| formula | space group | system | functional | remark | result | experiment |
|---|---|---|---|---|---|---|
| HgS | R3m, rhombohedral | lattice fixed to that of CdS | Stillinger-Weber (force field) | - | bulk modulus 71 GPa | unstrained HgS (phase not stated): bulk modulus = 68.6 GPa |
| wurtzite-derived BeN2Si | - | (001) plane strained biaxially by -0.75% | HSE06 hybrid DFT | - | calculated smallest direct gap 6.666 eV; hole mass (harmonic mean over directions) 0.781 m_e; energy relative to the unstrained cell 1.909 meV/atom; mean in-plane stress, positive in tension -4.769 GPa | - |
| C10H6O2 | P-1, triclinic | - | DSH | - | calculated smallest direct gap 5.300 eV | - |
| GaRu | Immm, orthorhombic | - | r2SCAN meta-GGA | - | bulk modulus 202 GPa | - |
| MnPb4 | Fmmm, orthorhombic | - | PBEsol+SOC | not the ground state | calculated band gap 0.00 eV | - |
| antiperovskite Sc3InN | Pm-3m | -1.2% biaxial strain in the (111) plane | r2SCAN meta-GGA | - | volume 17.5 Å³ per atom | unstrained Sc3InN (Pm-3m): volume = 17.60 Å³/atom (diffraction) |
| Cu2CoPbSe4 | I-42m | - | GGA-PBEsol | - | volume 22.4 Å³ per atom | - |
| Co2Ga2Ge | P-3m1, trigonal | (0001) plane strained biaxially by -1% | GGA-PBEsol | - | volume 13.2 Å³ per atom | - |
| Fe3SiTe2 | P63/mmc | - | rVV10 | - | lowest optical phonon at the zone centre (negative if imaginary) 17.55 cm⁻¹ | - |
| Ga4Ir2Sc | R-3m, rhombohedral | - | HSE06 hybrid DFT | - | density of states within about 0.2 eV of the Fermi level 0.355 states/eV per atom; shear modulus (Hill average) 52.15 GPa; Young's modulus (Hill average) 140.9 GPa; elastic constant C11 262.6 GPa; elastic constant C12 147.2 GPa; elastic constant C13 86.26 GPa | - |
| AlNi12P3 | P4/mmm, tetragonal | (100) plane strained biaxially by -1.6% | GGA-PBEsol | - | density of states within about 0.4 eV of the Fermi level 0.726 states/eV per atom; energy relative to the unstrained cell 5.600 meV/atom; mean in-plane stress, positive in tension -5.509 GPa | - |
| Hf2Sn | I4/mmm | +3% biaxial strain in the (001) plane, other dimensions held | r2SCAN meta-GGA | - | mean Fermi velocity 3.573 10⁵ m/s; energy relative to the unstrained cell 31.78 meV/atom; mean in-plane stress, positive in tension 7.300 GPa | - |